Computed values

## TiGe (space group F-43m, No. 216)
PBE results
volume: 24.9 Å³ per atom

## MnFe3 (space group R-3m, No. 166), (11-20)-plane biaxial strain: -0.5%
PBEsol results
volume: 10.8 Å³ per atom

## ReVS4 (space group P-3m1, No. 164)
PBE+D3(BJ) results
volume: 16.4 Å³ per atom

## TiAlNb5Ru7 (space group Amm2)
PET-OMAD-S (machine-learned potential) results
volume: 15.0 Å³ per atom

## ordered CdSe0.5Te0.5 (space group R3m, No. 160), (0001)-plane biaxial strain: +2%
PBE results
volume: 33.7 Å³ per atom

## TiNbTa2Si8 (space group C222, No. 21), (010)-plane biaxial strain: -2.4%
PBE results
volume: 14.1 Å³ per atom

## ScGeSe2I (space group I-4m2), -2.4% biaxial strain in the (001) plane
LDA results
volume: 27.9 Å³ per atom

## PbGeO4 (space group Cmmm)
SevenNet-0+D3(BJ) (machine-learned potential) results
volume: 11.9 Å³ per atom

## 2H-CuAlO2, -4.5% [0001] uniaxial strain
CHGNet 0.3.0 (machine-learned potential) results
volume: 10.1 Å³ per atom
measured: unstrained CuAlO2 (P63/mmc): volume = 9.99 Å³/atom (diffraction)

## Zr3Si3N8 (space group R3, No. 146), (0001)-plane biaxial strain: +2.4%
PET-OMat-S (machine-learned potential) results
volume: 12.5 Å³ per atom

## Nb2W2As3P5 (space group Cm, No. 8), -2% [010] uniaxial strain
r2SCAN results
volume: 16.0 Å³ per atom

## rutile-type CaBr2, +1% [110] uniaxial strain
MACE-MPA-0 (machine-learned potential) results
volume: 34.9 Å³ per atom
measured: unstrained CaBr2 (Pnnm): volume = 32.74 Å³/atom (diffraction)

## LiAgSe (space group F-43m, No. 216)
MACE-MPA-0 (machine-learned potential) results
volume: 20.8 Å³ per atom

## L12 Ni3Fe, (001)-plane biaxial strain: +2%
SevenNet-l3i5 (machine-learned potential) results
volume: 11.2 Å³ per atom
measured: unstrained Ni3Fe (Pm-3m): volume = 11.14 Å³/atom (diffraction)

## MgHfO3 (space group I4/mcm, No. 140)
PBEsol results
volume: 12.2 Å³ per atom

## InGaAlN3 (space group P3m1), +3.6% uniaxial strain along [0001]
PBEsol results
volume: 12.6 Å³ per atom

## KNaVF6 (space group F-43m, No. 216), (001)-plane biaxial strain: +1%
MACE-MPA-0 (machine-learned potential) results
volume: 17.1 Å³ per atom

## AuInO2 (space group R-3m, No. 166), -2% [11-20] uniaxial strain
r2SCAN results
volume: 14.7 Å³ per atom

## ordered Ge0.5Si0.5O2 (space group P-4m2, No. 115), under 5 GPa pressure
PET-OMat-S (machine-learned potential) results
volume: 10.7 Å³ per atom

## LaBiTi2O6 (space group P4/mmm, No. 123), under 12 GPa pressure
PET-OMat-S (machine-learned potential) results
volume: 11.8 Å³ per atom

## ordered Ge0.2Si0.8 (space group Imma, No. 74)
GFN1-xTB (tight binding) results
volume: 22.4 Å³ per atom

## Au2Cu (space group P-3m1)
EAM (force field) results
volume: 14.9 Å³ per atom

## rock-salt CaS (space group Fm-3m, No. 225), under 0.5 GPa pressure
PW91 results
volume: 23.1 Å³ per atom
measured: CaS (Fm-3m) at ambient pressure: volume = 23.03 Å³/atom (diffraction)

## TiO2 (space group P3_221, No. 154)
PET-MAD-S 1.6 (machine-learned potential) results
volume: 19.7 Å³ per atom
measured: TiO2 (P42/mnm): volume = 10.41 Å³/atom (diffraction)

## Ti5CN4 (space group Immm, No. 71)
CHGNet 0.3.0 (machine-learned potential) results
volume: 9.7 Å³ per atom

## defect chalcopyrite CdGa2Te4
PET-MAD-S 1.6 (machine-learned potential) results
volume: 32.7 Å³ per atom
measured: volume = 31.32 Å³/atom (diffraction)

## La2In (space group P63/mmc), +1% biaxial strain in the (0001) plane
r2SCAN results
volume: 33.3 Å³ per atom

## Ru3IrO8 (space group Cmmm), +1% biaxial strain in the (010) plane
LAK results
volume: 11.1 Å³ per atom

## LaYHf2O7 (space group Imma, No. 74), (100)-plane biaxial strain: -0.5%
SevenNet-l3i5 (machine-learned potential) results
volume: 13.7 Å³ per atom

## CoPdSi2 (space group P2_1, No. 4)
PBEsol results
volume: 12.2 Å³ per atom

## CuZr (space group Cm, No. 8)
EAM (force field) results
remark: doubtful: it relaxed to a cell whose proportions differ from the given one's by over 8%
volume: 18.2 Å³ per atom

## ordered Ga0.75Al0.25N (space group Cm, No. 8), (001)-plane biaxial strain: -1%
PET-OMat-S (machine-learned potential) results
volume: 11.3 Å³ per atom